First-principles data

ScAl2Sn (I4/mmm) by r2SCAN meta-GGA => ε2^inter(3 eV) 20, ε2^inter(5 eV) 8.5
CsNa2Cl3·2H2O (C2/c) by r²SCAN with spin–orbit coupling => r²SCAN energy gap with spin-orbit interaction 5.58 eV
MgHf2In5 (Pbam) by r2SCAN meta-GGA => total DOS at the Fermi energy calculated with SOC 0.35 per eV per atom
RaLa3Sc4O11(OH) (Pm) by r2SCAN meta-GGA => computed E_gap 4.35 eV
Y2IrAuIn4 (Amm2) by r2SCAN meta-GGA => resistivity–mean free path product along the worst axis 39.8 ×10⁻¹⁶ Ω m²
PuO2(SeO3) (P21/m) by HSE06 hybrid DFT => computed Eg (direct) 3.02 eV
Ti4TaIn (C2/m) by r2SCAN meta-GGA => computed E_gap 0.00 eV
Sr2Zn3Ga5 (P-4m2) by r2SCAN meta-GGA => nearest-neighbour Zn–Ga distance 2.53 Å, shortest Zn–Zn bond length 2.58 Å, shortest Ga–Ga bond length 2.64 Å, nearest-neighbour Sr–Ga distance 3.30 Å
Pt4Cu3Sb (I4/mmm) by r2SCAN meta-GGA => resistivity–mean free path product along the worst axis 12.9 ×10⁻¹⁶ Ω m²
Ca6(Te2O6)(TeO3)2Br4 (C2/m) by r2SCAN meta-GGA => E_f -2.21 eV atom⁻¹
MgNiGe2O6 (C2/c) by r²SCAN+U => oxygen 2p occupation number per atom 5.1, occupied O 2p band centre relative to the VBM -3.10 eV
K2AsOF5 (I4mm) by r2SCAN meta-GGA => energy above the hull (EAH) 4 meV per atom, cohesion energy 3.85 eV atom⁻¹, density ρ 3.17 g/cc
Mg2Cu3Ge2 (C2/m) by r2SCAN meta-GGA => ε2^inter(3 eV) 14, ε2^inter(5 eV) 6.6
RbNaRu2O8 (P2/c), 99Ru Mössbauer spectrum by r2SCAN meta-GGA => δIS (Ru, rel. to Ru metal) 0.77 mm/s, quadrupole coupling eQV_zz at the Ru site -0.85 mm/s, Vzz(Ru) -10.9 ×10²¹ V/m², ηQ(Ru) 0.42
SrSc4S6 (Cmcm) by r2SCAN meta-GGA => resistivity–mean free path product along the worst axis 189 ×10⁻¹⁶ Ω m²
La3ZnGa2 (P-3m1) by r2SCAN meta-GGA (remark: metallic, and in good metals electrons carry most of the heat) => bulk-to-shear modulus ratio 2.03, longitudinal acoustic velocity 3.69 km/s, transverse elastic wave velocity vt 2.01 km/s, mean acoustic wave velocity 2.24 km/s, Debye temperature θD 223 K, minimum lattice contribution to the thermal conductivity 0.48 W m⁻¹ K⁻¹
ε-GaSe by HSE06 hybrid DFT => computed Eg (direct) 1.85 eV, computed SOC-corrected band gap 1.83 eV; vs measured: smallest direct gap 2.02 eV (2H epsilon layered hexagonal, 300 K, optical absorption), band gap 2.12 eV (layered hexagonal, 77 K)
Ca3InBi2N (Immm) by r²SCAN+rVV10 (remark: metallic, and in good metals electrons carry most of the heat) => bulk-to-shear modulus ratio 2.13, longitudinal acoustic velocity 3.68 km/s, transverse elastic wave velocity vt 1.98 km/s, mean acoustic wave velocity 2.21 km/s, Debye temperature θD 223 K, minimum lattice contribution to the thermal conductivity 0.49 W m⁻¹ K⁻¹
Sr3SeO6 (R-3) by r2SCAN meta-GGA => in-plane electron effective mass m*ab 0.64 m_e, electron effective mass me* along the c direction 0.63 m_e
CrCm6Ge2S14 (P1) by r2SCAN meta-GGA => largest sphere-integrated spin magnetisation 6.71 Bohr magnetons
Pb2V5O12 (P2/c) by r²SCAN+U => largest sphere-integrated spin magnetisation 0.72 Bohr magnetons, E(best non-AM order) − E(best AM order) -1.0 meV per magnetic atom
YSc2Se4 (P2/m) by r2SCAN meta-GGA => Vzz(Y) -2.16 ×10²¹ V/m², ηQ(Y) 0.17
Y2Ag2In3 (C2/m) by r2SCAN meta-GGA => color coordinate L* 80, CIE a* -1, b* 5, chroma (C*ab) 5
Hf4AuC2As (P-6m2) by r2SCAN meta-GGA => width of the hyperbolic frequency range 0.05 eV, ⟨ε2^inter⟩ (800–2500 nm) 37
RbNa2AsS4 (I-42m) by r²SCAN+rVV10 => in-plane electron effective mass m*ab 0.90 m_e, electron effective mass me* along the c direction 0.66 m_e
Sr2GaTaO6 (C2/m) by r2SCAN meta-GGA => b-axis electron effective mass 1.2 m_e, electron effective mass me* along the c direction 1.4 m_e, effective mass of electrons normal to the (100) plane 3.4 m_e
Y4TeSe3 (Pm-3m) by r²SCAN+rVV10 => V/N 25.1 Å^3/atom
Co2SbTe3 (Pm) by HSE06 hybrid DFT => computed E_gap 0.00 eV
Cs3CePu2Te6 (C2/m) by r²SCAN+rVV10 shifted to the HSE06 gap => long-wavelength refractive index 2.32, electronic contribution to the dielectric constant 5.39, n at 589 nm 2.50, birefringence Δn at long wavelengths 0.174, birefringence (λ = 589 nm) 0.269, direct absorption edge (α = 1 μm⁻¹) 2.34 eV
Li2PuAsN (I4/mcm) by r2SCAN meta-GGA => average Bader charge of Li 0.87 e, average Bader charge of Pu 1.70 e, average Bader charge of As -1.77 e, average Bader charge of N -1.68 e
MoRh2Zn (P4/mmm) by r2SCAN meta-GGA => g(EF) 0.55 per eV per atom
CmTiO3 (Pnma) by r²SCAN+U => energy above the hull (EAH) 0.0 meV per atom, density ρ 9.37 g/cc, total magnetization 6 μB per formula unit, formation energy per atom including spin-orbit coupling -3.443 eV atom⁻¹